Calculated properties

| Compound | Space group | System | experiment | Theory | Remark | Result |
|---|---|---|---|---|---|---|
| phenacite-type trigermanium tetranitride | - | +1.2% (0001) biaxial strain | - | PW91 | - | calculated band-gap energy 1.72 eV |
| CaPt3O6 | Cmmm | - | - | rev-vdW-DF2 | doubtful: the gap is so narrow that the bands may be crossed or inverted | calculated band-gap energy 0.12 eV |
| AuAg | Pmmn | - | - | r2SCAN | - | D(E) averaged from about 0.2 eV below to about 0.2 eV above E_F 0.268 states/eV per atom; avg. Fermi velocity v_F 12.03 10⁵ m/s |
| CdHgZnTe3 | P3m1 | (0001) in-plane biaxial strain of -3.6%, no out-of-plane cell relaxation | - | PET-MAD-S 1.6 (machine-learned potential) | without LO-TO splitting | top zone-centre optical mode 197 cm-1 |
| Si2GeSn | P-4m2 | +1% (001) biaxial strain | - | LDA | - | lowest zone-center optical phonon frequency (negative if imaginary) 73.51 cm-1 |
| Ga3Al5N8 | P3m1 | P3m1 order with 38% unlike pairs | - | LDA | doubtful: it includes the strain energy of another functional's geometry | enthalpy of formation -1.32 eV per atom |
| Al2SiO5 | Cmcm | - | Al2SiO5 (sillimanite, Pnma): formation enthalpy = -2586.1 kJ/mol (298 K, assessed for consistency with phase equilibria) | rSCAN | doubtful: it includes the strain energy of another functional's geometry | enthalpy of formation -3.18 eV per atom |
| silicon(IV) oxide (SiO2) | Ima2 | +0.8% (001) biaxial strain | unstrained SiO2 (phase not stated): density = 2.65 g/cm³ (crystalline) | PBEsol | - | mass per unit volume 1.796 g/cc; mean distance to the closest neighbouring atom 1.618 angstrom; smallest first-neighbour distance of silicon 1.613 angstrom; distance from silicon to the furthest atom in its first coordination sphere 1.626 angstrom; perpendicular strain ε_⊥ along the (001) normal 0.226 % |
| HfZrTiN3 | Imm2 | -0.75% biaxial strain in the (001) plane | - | PBEsol | - | mean atomic volume 10.8 Å^3/atom |
| TiSnS4 | P-3m1 | - | - | GW (G₀W₀@LDA) | - | calculated direct gap E_g,dir 1.444 eV |
| ScNbSi2 | Pmc21 | - | - | PBE | - | a 3.731 angstrom; length of lattice vector b 5.187 angstrom; cell length c 6.787 angstrom; mass per unit volume 4.907 g/cc; mean distance to the closest neighbouring atom 2.546 angstrom |
| YbH2 | Pnma | +2% uniaxial strain along [100], other dimensions held | - | PBEsol | - | mean distance to the closest neighbouring atom 2.241 angstrom; smallest first-neighbour distance of ytterbium 2.180 angstrom |
| silver tantalate (AgTaO3) | Pm-3m | constrained to the KTaO3 lattice | - | PBE | - | electron effective mass m* 0.34 m₀ |
| YSc2GaN4 | I-4m2 | - | - | PET-OMAD-S (machine-learned potential) | - | lowest zone-center optical phonon frequency (negative if imaginary) -131.8 cm-1 |
| Ti3Co3Ge2Si | P-6 | -2% (0001) biaxial strain | - | SevenNet-0 (machine-learned potential) | - | mean atomic volume 13.3 Å^3/atom |
| Pb2Si3Ge5 | I-4m2 | - | - | PBE | - | calculated band-gap energy 0.00 eV |
| PtCuAl3 | P3m1 | - | - | AM05 | - | D(E) averaged from about 0.2 eV below to about 0.2 eV above E_F 0.198 states/eV per atom |
| Nb4TiCN4 | R3m | - | - | PBE | - | D(E) averaged from about 0.2 eV below to about 0.2 eV above E_F 0.454 states/eV per atom |
| Mo4S3Se4Te | Pm | - | - | PET-OMAD-S+D3(BJ) (machine-learned potential) | - | enthalpy of formation -0.78 eV per atom |
| 14H-carborundum | - | - | volume = 10.35 Å³/atom (diffraction) | PET-MAD-S 1.6 (machine-learned potential) | - | mean atomic volume 10.4 Å^3/atom |
| Hf2ZrTiSi4 | Pm | +0.8% (010) biaxial strain | - | TPSS | - | D(E) averaged from about 0.2 eV below to about 0.2 eV above E_F 0.271 states/eV per atom |
| Ta2W3CN4 | P-6m2 | - | - | PBEsol | - | D(E) averaged from about 0.2 eV below to about 0.2 eV above E_F 0.405 states/eV per atom; VRH shear modulus G 180.8 GPa; polycrystalline Young's modulus (Hill) 467.0 GPa; c11 643.6 GPa; c12 212.6 GPa; c13 227.3 GPa |
| HfSn3S8 | - | 2D slab, biaxially strained in plane by +1% | - | HSE06@PBE | - | conduction band minimum below the vacuum level 5.59 eV |
| Al3As2Sb | I-4m2 | +1% (001) biaxial strain | - | r2SCAN | - | mean atomic volume 25.2 Å^3/atom |